Formula & Space group & Case & expt. & Functional & Result \\
\hline
tetragonal MoCoNiCu & I-4m2 & - & - & PBE & density of states within about 0.2 eV of the Fermi level 0.776 states/eV per atom; mean Fermi velocity 2.850 10⁵ m/s \\
tetragonal Zr2Si & I4/mcm & - & - & r²SCAN & density of states within about 0.2 eV of the Fermi level 0.439 states/eV per atom; Drude plasma energy (mean over directions) 3.546 eV; Drude plasma energy (in the basal plane) 2.802 eV; Drude plasma energy (along c) 4.693 eV; resistivity times mean free path, ρλ (mean over directions) 19.43 10⁻¹⁶ Ω m²; resistivity times mean free path, ρλ (in the basal plane) 28.22 10⁻¹⁶ Ω m² \\
cubic MgPd3 & Pm-3m & constrained to the LaPd3 lattice & - & PBE & density of states within about 0.2 eV of the Fermi level 1.081 states/eV per atom; mean Fermi velocity 2.740 10⁵ m/s \\
Li2AuSn & F-43m & on the lattice of Li2CuSn & - & PBEsol & density of states within about 0.2 eV of the Fermi level 0.226 states/eV per atom; mean Fermi velocity 11.26 10⁵ m/s \\
cubic AuCuIn & F-43m & constrained to the AuAgIn lattice & - & MS2 & density of states within about 0.2 eV of the Fermi level 0.435 states/eV per atom; mean Fermi velocity 10.15 10⁵ m/s \\
cubic HfOs & Pm-3m & - & - & r²SCAN & density of states within about 0.2 eV of the Fermi level 0.145 states/eV per atom; Drude plasma energy (mean over directions) 4.004 eV; resistivity times mean free path, ρλ (mean over directions) 27.80 10⁻¹⁶ Ω m² \\
B2 WMo & Pm-3m & - & - & PBEsol & density of states within about 0.2 eV of the Fermi level 0.519 states/eV per atom; mean Fermi velocity 6.421 10⁵ m/s; shear modulus (Hill average) 144.3 GPa; Young's modulus (Hill average) 373.8 GPa; elastic constant C11 529.4 GPa; elastic constant C12 192.7 GPa \\
rhombohedral W3Ta2 & R-3m & - & - & PBE & density of states within about 0.2 eV of the Fermi level 0.402 states/eV per atom \\
trigonal TaWMoAs3 & P3m1 & - & - & PBEsol & density of states within about 0.2 eV of the Fermi level 0.519 states/eV per atom; shear modulus (Hill average) 112.6 GPa; Young's modulus (Hill average) 284.6 GPa; elastic constant C11 280.3 GPa; elastic constant C12 118.2 GPa; elastic constant C13 166.4 GPa \\
tetragonal PtAu & P4/mmm & - & - & r²SCAN & density of states within about 0.2 eV of the Fermi level 0.681 states/eV per atom; mean Fermi velocity 5.769 10⁵ m/s; shear modulus (Hill average) 32.90 GPa; Young's modulus (Hill average) 93.72 GPa; elastic constant C11 294.5 GPa; elastic constant C12 158.7 GPa \\
tetragonal PtAl & I41/amd & constrained to the PtCu lattice & - & r²SCAN & density of states within about 0.2 eV of the Fermi level 0.226 states/eV per atom; mean Fermi velocity 9.296 10⁵ m/s; Drude plasma energy (mean over directions) 6.397 eV; Drude plasma energy (in the basal plane) 6.719 eV; Drude plasma energy (along c) 5.699 eV; resistivity times mean free path, ρλ (mean over directions) 12.27 10⁻¹⁶ Ω m² \\
full-Heusler NbNi2Ga & - & - & - & LDA & density of states within about 0.2 eV of the Fermi level 0.581 states/eV per atom; mean Fermi velocity 3.387 10⁵ m/s \\
AlCu & P4/nmm & - & - & PBE & density of states within about 0.2 eV of the Fermi level 0.247 states/eV per atom; mean Fermi velocity 9.412 10⁵ m/s \\
RuO2 & P42/mnm & at 6 GPa & - & WC & density of states within about 0.2 eV of the Fermi level 0.538 states/eV per atom \\
AlB2-type YB2 & P6/mmm & at 8 GPa & - & PBEsol & density of states within about 0.2 eV of the Fermi level 0.338 states/eV per atom; mean Fermi velocity 5.870 10⁵ m/s; shear modulus (Hill average) 177.4 GPa; Young's modulus (Hill average) 411.9 GPa; elastic constant C11 429.1 GPa; elastic constant C12 58.87 GPa \\
W2Nb & I4/mmm & - & - & PBE+SOC & density of states within about 0.2 eV of the Fermi level 0.412 states/eV per atom; mean Fermi velocity 7.672 10⁵ m/s \\
HfMoTi2N4 & I-4m2 & - & - & r²SCAN & density of states within about 0.2 eV of the Fermi level 0.566 states/eV per atom \\
trigonal WAlC2 & P3m1 & - & - & PBEsol & density of states within about 0.2 eV of the Fermi level 0.425 states/eV per atom; mean Fermi velocity 3.279 10⁵ m/s; shear modulus (Hill average) 64.33 GPa; Young's modulus (Hill average) 173.4 GPa; elastic constant C11 291.6 GPa; elastic constant C12 141.1 GPa \\
ζ′-Au5Sn & - & ε_[0001] = +2.4%, uniaxial & - & PW91 & density of states within about 0.2 eV of the Fermi level 0.235 states/eV per atom \\
Ti2HfCN2 & I4/mmm & - & - & PBE & density of states within about 0.2 eV of the Fermi level 0.370 states/eV per atom \\
hexagonal PbTe & P-6m2 & - & - & LDA & density of states within about 0.2 eV of the Fermi level 0.322 states/eV per atom; mean Fermi velocity 5.088 10⁵ m/s \\
delta′-NbN & P63/mmc & +2% isotropic strain within the (0001) plane & NbN (Fm-3m): plasma energy 8.89 eV (film, Drude-Lorentz fit to a published dielectric function), plasma energy 10.6 eV (film, ellipsometry), plasma energy 7.17 eV (film, 295 K, Drude-Lorentz fit to published optical spectra) & r²SCAN & density of states within about 0.2 eV of the Fermi level 0.195 states/eV per atom; mean Fermi velocity 4.703 10⁵ m/s; Drude plasma energy (mean over directions) 3.298 eV; Drude plasma energy (in the basal plane) 3.074 eV; Drude plasma energy (along c) 3.705 eV; resistivity times mean free path, ρλ (mean over directions) 22.57 10⁻¹⁶ Ω m² \\
tetragonal Ag2InSn & P4/mmm & - & - & LDA & density of states within about 0.2 eV of the Fermi level 0.324 states/eV per atom; mean Fermi velocity 11.60 10⁵ m/s \\
HfB2 & P6/mmm & on the lattice of TiB2 & - & r²SCAN & density of states within about 0.2 eV of the Fermi level 0.087 states/eV per atom; Drude plasma energy (mean over directions) 5.094 eV; Drude plasma energy (in the basal plane) 5.256 eV; resistivity times mean free path, ρλ (mean over directions) 20.43 10⁻¹⁶ Ω m²; resistivity times mean free path, ρλ (in the basal plane) 18.88 10⁻¹⁶ Ω m²; resistivity times mean free path, ρλ (along c) 24.45 10⁻¹⁶ Ω m² \\